Crystal & Space group & Case & Method & Remark & Result & measured \\
\hline
CaRhP & P$\bar{6}$m2, no. 187 & - & WC & - & volume 19.1 Å³ per atom & - \\
Ag$_{6}$Al & C2/m, no. 12 & - & DFT (PBEsol) & - & lowest optical phonon at the zone centre (negative if imaginary) 65.66 cm⁻¹ & - \\
LaYLuAlO$_{6}$ & R3, no. 146 & - & SevenNet-l3i5 (machine-learned potential) & - & shear modulus (Hill average) 70.00 GPa; Young's modulus (Hill average) 181.8 GPa; highest zone-centre vibration of the computed cell 667.5 cm⁻¹; energy of mixing from Y2LuAlO6 and La2LuAlO6 in the R-3 structure 1.996 meV/atom; Poisson's ratio (Hill average) 0.299; longitudinal speed of sound in a polycrystal 5.948 km/s & - \\
TiWAl & I4mm, no. 107 & - & SevenNet-l3i5 (machine-learned potential) & doubtful: it relaxed to a cell whose proportions differ from the given one's by over 8% & volume 15.7 Å³ per atom & - \\
BaMg$_{2}$Ag$_{2}$ & I4/mmm, no. 139 & - & PET-MAD-S 1.6 (machine-learned potential) & - & volume 26.4 Å³ per atom & - \\
diplatinum silicide (Pt$_{2}$Si) & I4/mmm, no. 139 & +2.4% biaxial strain in the (100) plane & r2SCAN meta-GGA & - & lattice constant c 6.108 Å; density 14.72 g/cm³; mean distance to the nearest neighbour 2.460 Å; shortest distance from Si to its first shell of neighbours 2.460 Å; longest distance from Si to its first shell of neighbours 2.520 Å; strain normal to the (100) plane -2.908 % & unstrained Pt2Si (I4/mmm): a = 3.933, c = 5.91 Å; unstrained Pt2Si (α, ZrH2 type, I4/mmm): density 15.196 g/cm³ (at 34 at.% Si, X-ray density) \\
lithium niobite (LiNbO$_{2}$) & - & +2% biaxial strain in the (10-10) plane & HSE06 hybrid DFT & - & calculated smallest direct gap 2.233 eV; energy relative to the unstrained cell 8.336 meV/atom; mean in-plane stress, positive in tension 6.825 GPa & - \\
ErSF & P4/nmm, no. 129 & - & optB86b-vdW+U+SOC & not the ground state & largest spin moment on one atom 2.839 μB; largest orbital moment on one atom, in size 3.887 μB & - \\
PbWF$_{6}$ & R$\bar{3}$, no. 148 & - & r2SCAN meta-GGA & - & energy of formation -2.43 eV per atom & - \\
PbSi$_{2}$CGe$_{2}$ & P3m1, no. 156 & +1% biaxial strain in the (11-20) plane & DFT (PBEsol) & without LO-TO splitting & top optical phonon 715 cm⁻¹ & - \\
LaAu$_{2}$Sn$_{2}$ & I4/mmm, no. 139 & on the lattice of LaAu2Ge2 & DFT (PBEsol) & - & lowest optical phonon at the zone centre (negative if imaginary) -54.15 cm⁻¹ & - \\
Mg2AlIn3O8 & R-3m & - & DFT (PBEsol) & - & bulk modulus 148 GPa & - \\
Ir$_{4}$N & Pm$\bar{3}$m, no. 221 & - & DFT (PBEsol) & - & density of states within about 0.2 eV of the Fermi level 1.394 states/eV per atom; shear modulus (Hill average) 75.78 GPa; Young's modulus (Hill average) 211.5 GPa; elastic constant C11 527.1 GPa; elastic constant C12 243.1 GPa; elastic constant C44 48.40 GPa & - \\
Mg$_{3}$Au$_{2}$Cu & Cmmm, no. 65 & - & HSEsol & - & volume 16.6 Å³ per atom & - \\
Na2NiZnO4 & P2/m & +2.4% uniaxial strain along [100], other dimensions held & r2SCAN meta-GGA & - & density of states within about 0.2 eV of the Fermi level 0.240 states/eV per atom; energy relative to the unstrained cell 4.023 meV/atom; uniaxial stress, positive in tension 5.272 GPa & - \\
V$_{2}$MoO$_{8}$ & Cmm2, no. 35 & -1.5% uniaxial strain along [010] & DFT (PBEsol) & - & lowest optical phonon at the zone centre (negative if imaginary) -160.8 cm⁻¹ & - \\
ordered Zr$_{0.75}$Ti$_{0.25}$F$_{2}$ & R3m, no. 160 & - & r2SCAN+D3(BJ) & doubtful & mean electron mass 3.62 electron masses & - \\
InVO4 & Cmcm & +1.5% shear strain between [010] and [001] & GW (G0W0 from r2SCAN) & - & calculated band gap 5.38 eV & - \\
dimolybdenum nitride (Mo$_{2}$N) & I4$_{1}$/amd, no. 141 & - & r2SCAN meta-GGA & - & density of states within about 0.2 eV of the Fermi level 0.657 states/eV per atom & - \\
Ta2PtTi3 & R-3m & - & BEEF-vdW & doubtful: it includes the strain energy of another functional's geometry & energy of formation -0.30 eV per atom & - \\
Al$_{3}$PAsSb & C222$_{1}$, no. 20 & - & DFT (PBEsol) & doubtful & mean electron mass 0.30 electron masses & - \\
FeNi$_{2}$Te$_{4}$ & C2/m, no. 12 & +3% biaxial strain in the (001) plane, other dimensions held & BLYP & - & net moment 0.29 μB per atom & - \\
Ca5VO6 & C2/m & -1% uniaxial strain along [010] & MACE-MPA-0 (machine-learned potential) & not the ground state & lowest optical phonon at the zone centre (negative if imaginary) 177.1 cm⁻¹ & - \\
GeSi3 & Cmcm & -2.25% biaxial strain in the (001) plane, other dimensions held & GW (G0W0 from HSE06) & - & calculated band gap 0.90 eV & - \\
CoCuSn$_{2}$ & P$\bar{3}$m1, no. 164 & - & DFT (PBEsol) & - & elastic constant C13 81.83 GPa; elastic constant C33 190.8 GPa; elastic constant C44 70.51 GPa; Drude plasma energy (mean over directions) 5.863 eV; Drude plasma energy (in the basal plane) 6.542 eV; Drude plasma energy (along c) 4.184 eV & - \\
InGa2AlP4 & Pmm2 & - & mTASK & - & calculated band gap 2.39 eV & - \\
ordered GaP$_{0.25}$As$_{0.5}$Sb$_{0.25}$ & P$\bar{4}$m2, no. 115 & - & DFT (PBEsol) & - & energy of formation -0.25 eV per atom & - \\
ordered Cd$_{0.5}$Hg$_{0.25}$Zn$_{0.25}$Te & R3m, no. 160 & - & r2SCAN meta-GGA & doubtful & mean lattice thermal conductivity at 300 K 1.717 W/(m K); lattice thermal conductivity along the c axis at 300 K 1.147 W/(m K); mean lattice thermal conductivity at 300 K with a single isotope of each element 1.734 W/(m K) & - \\
Zr6Ni2ON & C2/m & - & r2SCAN+rVV10 & - & density of states within about 0.4 eV of the Fermi level 0.585 states/eV per atom; energy of mixing from Zr3NiO and Zr3NiN in the Cmcm structure -5.847 meV/atom & - \\
Ti$_{3}$Ta$_{2}$NbMn$_{3}$Ru$_{3}$ & Cmm2, no. 35 & - & vdW-DF3-opt1 & - & volume 14.1 Å³ per atom & - \\
Ru2AuGa4 & I4/mmm & - & AM05 & - & density of states within about 0.2 eV of the Fermi level 0.513 states/eV per atom & - \\
RbInAsH & P3m1, no. 156 & - & RPA@r2SCAN & - & energy of formation -0.39 eV per atom & - \\